BaEu2ZnO5 (Pnma): calculated and measured properties

Volume: calculated: DFT (r2SCAN) 14.47 Å³/atom; DFT (PBE) 14.84 Å³/atom; revPBE+D3 14.54 Å³/atom; RPBE 15.38 Å³/atom; r2SCAN+D3 14.32 Å³/atom; r2SCAN0 14.27 Å³/atom; B3LYP 14.92 Å³/atom; hybrid DFT (HSE06) 14.41 Å³/atom; DFT (PBEsol) 14.14 Å³/atom; PBE0 14.41 Å³/atom; BLYP 15.47 Å³/atom; r2SCAN+rVV10 14.29 Å³/atom; HSE06+D3 13.98 Å³/atom; DFT (LDA) 13.66 Å³/atom | experiment: 14.48 Å³/atom (diffraction)